compound & space group & system & theory & remark & result & measured \\
\hline
ScLuLa$_2$O$_6$ & #156 & (11$\bar{2}$0) facet, 7.4 Å film & DFT-HSE06 & - & EA 0.95 eV & - \\
In$_4$Eu & - & (110) slab, about 9 Å thick & HISS & - & total magnetic moment per atom 1.45 μ_B/atom & - \\
cubic antiperovskite SnBa$_3$O & - & substitutional H on the O site, 1 in 8 & GAM & doubtful & total spin magnetic moment of the cell 0.003 μB; maximum local spin moment 0.000 μB & - \\
ZrTa3Al2C2 & P3m1 & - & r²SCAN+SOC & doubtful: it includes the strain energy of another functional's geometry & formation energy from the elements -0.66 eV/atom & - \\
Y3Ir2Pd & C2/m & Ni substituting for Pd, 1 in 4 & SevenNet-l3i5 (machine-learned potential) & - & substitutional energy 1.06 eV & - \\
ilmenite CdSnO3 & R-3 & Ge substituting for O, 1 in 24 & DFT-r2SCAN & - & substitutional energy 6.71 eV & - \\
ScAl5As5Se & P1 & - & SOGGA & - & formation energy from the elements -0.44 eV/atom & - \\
Ni2In3Sn & Pn-3m & - & DFT-r2SCAN & doubtful & DOS near E$_F$ (about ±0.4 eV) 0.459 states/eV per atom; alloy formation enthalpy from the Fm$\bar{3}$m parent compounds NiSn$_2$ and NiIn$_2$ -16.05 meV per atom & - \\
Zn$_2$SiO$_5$ & #8 & substitutional Cu on the Zn site, 1 in 8 & r²SCAN+D3(BJ)-ATM & - & substitutional energy 2.42 eV & - \\
VTiZr$_3$Ge$_3$ & #162 & substitutional Sb on the Ge site, 1 in 12 & DFT-PBEsol & - & substitutional energy 0.64 eV & - \\
Tl2SeI4 & I4/mmm & neutral I vacancy, 28-atom cell & r²SCAN+rVV10 & - & total spin magnetic moment of the cell 1 μB; maximum local spin moment 0.510 μB & - \\
Ti$_3$Hf$_4$CN$_6$ & #160 & substitutional Sn on the Ti site (site 1 of 3), 8.33% Sn & DFT-PBEsol & - & DOS near E$_F$ (about ±0.4 eV) 0.343 states/eV per atom & - \\
Zr3AuC & Cmcm & - & HISS & - & DOS near E$_F$ (about ±0.4 eV) 0.420 states/eV per atom & - \\
RbZn2BO3Cl2 & R32 & Cd substituting for Zn, 12.5% Cd & r²SCANh & - & calculated largest energy gap near the Fermi level 4.947 eV; calculated gap between the highest occupied and lowest unoccupied levels 4.947 eV & undoped RbZn2BO3Cl2 (R32): optical gap 6.25 eV (UV absorption edge) \\
Mo$_2$CuZnO$_8$ & #2 & - & DFT-r2SCAN & doubtful: it includes the strain energy of another functional's geometry & alloy formation enthalpy from the C2/c parent compounds CuMoO$_4$ and ZnMoO$_4$ 1.812 meV per atom & - \\
Pt$_3$Rh & #123 & (110) facet, 5.8 Å film & DFT (LDA) & doubtful: it includes the strain energy of another functional's geometry & surface energy σ 2.73 J/m2 & - \\
TaHf$_2$Si$_2$ & #127 & (100) facet, 10.2 Å film & DFT-PBEsol & - & surface energy σ 2.87 J/m2 & - \\
BiSnFe$_2$O$_6$ & #146 & neutral vacancy on the Fe sublattice (3-fold site), 40-atom cell, from the pure elements & DFT-PBEsol & not the ground state & defect formation energy 0.58 eV & - \\
YbNi2B2C & I4/mmm & (100) surface, 6.9 Å film & MS0 & - & vacuum work function 3.89 eV & - \\
Fe$_2$YGeP & #107 & neutral vacancy on the Y sublattice, 25-atom cell, from the pure elements & DFT-HSE06 & doubtful: it includes the strain energy of another functional's geometry & defect formation energy 5.26 eV & - \\
AuAgFr$_2$Cl$_6$ & #139 & (100) facet, 14.5 Å film & SCAN+rVV10 & - & EA 4.96 eV & - \\
AgBa$_4$Ge & #15 & neutral C in an interstitial position, 24-atom cell, from the pure elements & DFT-PBEsol & - & defect formation energy 1.40 eV & - \\
SnGa$_3$Ir$_4$Ca$_2$ & #115 & neutral vacancy on the Ga sublattice (5-fold site), 30-atom cell, from the pure elements & DFT-r2SCAN & - & defect formation energy 3.26 eV & - \\
cubic perovskite SrSiO$_3$ & - & substitutional Cd on the Si site, 1 in 8 & DFT-r2SCAN & - & mean distance between the dopant and its 6 nearest neighbours 2.312 Å; volume change per atom 16.41 % & - \\